Calculated properties

Formula & Symmetry & System & Method & Remark & Result & experiment \\
\hline
BaH2 & Pnma & (100) surface, 13.3 Å film & WC & - & CBM depth below vacuum 2.09 eV & - \\
Sc2InN3 & Pmmm & - & DFT-PBEsol & - & cell parameter a 3.209 Å; unit-cell parameter b 4.555 Å; unit-cell edge length c 9.589 Å; density 5.846 g/cc; average nearest-neighbour interatomic distance 2.251 Å; average distance between Sc and its 6 nearest neighbours 2.259 Å & - \\
δ-MoN & P63mc & Sb substituting for Mo (site 2 of 2), 1 in 16 & DFT-PBE & - & energy of substitution 5.42 eV & - \\
BiScSb2Te6 & - & sheet & hybrid DFT (HSE06) & - & theoretical largest eigenvalue gap in the neighborhood of the Fermi level 1.283 eV; theoretical E_LUMO − E_HOMO 1.283 eV & - \\
Ti4NbTaHf2O16 & No. 44 & - & DFT-PBE & doubtful: it includes the strain energy of another functional's geometry & mixing energy relative to HfNbTi2O8 and HfTaTi2O8 in the Cmm2 structure -2.861 meV per atom & - \\
RuZrN2(11-20) surface & No. 166 & 6.6 Å thick film & DFT-PBEsol & - & vacuum work function 4.05 eV & - \\
MnRh & Pm-3m & (110) surface, 8.4 Å film & DFT (LDA) & - & E_surf 2.40 J m-2 & - \\
NiB (nickel monoboride) & No. 63 & V_Ni^0, 24-atom simulation cell & DFT (r2SCAN) & - & density of electronic states g(E) within roughly 0.4 eV on either side of the Fermi level 0.299 states/eV per atom & - \\
Cd2Zn2SnGeO8 & Pmm2 & - & hybrid DFT (HSE06) & doubtful: it includes the strain energy of another functional's geometry & mixing energy relative to CdZnSnO4 and CdZnGeO4 in the Pmma structure 8.159 meV per atom & - \\
CuPt-ordered InAlP2 & R3m & (11-20) surface, 12.1 Å film & DFT-PBE & - & average nearest-neighbour interatomic distance 2.412 Å; height difference between the highest and lowest nuclei in the film 10.90 Å; minimum atomic pair distance r_min 2.346 Å & - \\
Ni2Th & No. 227 & B_i^0, supercell of 24 atoms, under thorium-rich conditions & r2SCAN+rVV10 & - & E_f 0.33 eV & - \\
MgTaNbO6 & P42nm & neutral O vacancy (site 2 of 3), 36-atom cell, from the pure elements & DFT (r2SCAN) & - & E_f 6.64 eV & - \\
lonsdaleite (C) & P63/mmc & (10-11) surface, 4.8 Å film, hydrogen-capped & PBEsol+D3 & - & IP 3.99 eV & - \\
SnGeHf2O8 & No. 35 & V_O^0 (site 3 of 4), 24-atom cell, μi = μi(pure element) & PW91 & doubtful: it includes the strain energy of another functional's geometry & E_f 4.13 eV & - \\
rhombohedral indium monoselenide & - & sheet, 1L nanosheet & LDA (VWN) & - & conduction-band effective mass 0.17 mₑ & - \\
LiCuHf2Se5 & Cmcm & - & revPBE & doubtful: it includes the strain energy of another functional's geometry & formation enthalpy -1.10 eV per atom & - \\
GaInSe2 & - & In_Ga^0 in a sheet, 32-atom simulation cell & DFT-PBE & - & z_max − z_min of the atomic positions 5.310 Å; average outward breathing displacement of the defect's nearest neighbours 0.155 Å; greatest distance moved by any host atom 0.166 Å & - \\
In4NPAs2 & P1 & neutral N vacancy, 32-atom cell & DFT-PBE & - & average outward breathing displacement of the defect's nearest neighbours 0.132 Å; greatest distance moved by any host atom 0.639 Å & - \\
IrPt(11-20) surface & No. 166 & 8.2 Å thick film & DFT-PBEsol & - & density of electronic states g(E) within roughly 0.2 eV on either side of the Fermi level 1.423 states/eV per atom & - \\
TiCrSb2 & - & (10-10) film, about 14 Å thick, with As for the outermost Sb & DFT-PBEsol & - & vacuum work function 4.68 eV & - \\
GaIn2Sb3Te9 & - & sheet & DFT-PBEsol & doubtful: the cell and its end members may not have kept one structure & ΔE_mix vs. isostructural 2D InSbTe3 and 2D GaSbTe3 0.524 meV per atom & - \\
BiSb3Te6 & - & sheet & DFT-PBEsol & - & CBM depth below vacuum 4.33 eV & - \\
HfSeTe & No. 10 & sheet, 2-layer & PBE+D3(BJ) & - & vacuum work function 4.88 eV & - \\
4H-silicon carbide & - & - & PET-OMAD-S (machine-learned potential) & - & cell volume per atom 10.4 Å3/atom & SiC (R3m): volume = 10.33 Å³/atom (diffraction) \\
SnSi3C4(11-20) surface & No. 156 & 4.8 Å thick film & DFT (LDA) & doubtful: it includes the strain energy of another functional's geometry & E_surf 2.67 J m-2 & - \\
PdCu7 & Pmmm & - & DFT (LDA) & - & density of electronic states g(E) within roughly 0.4 eV on either side of the Fermi level 0.297 states/eV per atom & - \\
Sn4S3Se5 & No. 1 & Cl_S (site 3 of 3), 1 in every 6 substituted & PBE+D3(BJ) & doubtful & unit-cell parameter b 6.566 Å; unit-cell edge length c 12.36 Å; atomic volume change ΔΩ/Ω0 0.737 % & - \\
WGeSi & No. 107 & In_Ge, 1 in every 9 substituted & DFT-PBEsol & - & energy of substitution 1.36 eV & - \\
beta-titanium trichloride & No. 193 & - & PBE+D3(BJ) & doubtful: the k-mesh, or the interpolation on it, may be too coarse & spin polarisation near the Fermi level 37.87 %; highest spin magnetic moment among all atomic sites 0.138 μB & - \\
Nb2STeSe2 & - & sheet & WC & - & vacuum work function 5.41 eV & - \\
MoWTaP3(010) surface & No. 38 & 6.5 Å thick film & PET-OMat-S (machine-learned potential) & - & E_surf 2.17 J m-2 & - \\
CdMgS2 & No. 156 & S_i^0, 36-atom cell, μi = μi(pure element) & PET-OMAD-S (machine-learned potential) & - & E_f 1.26 eV & - \\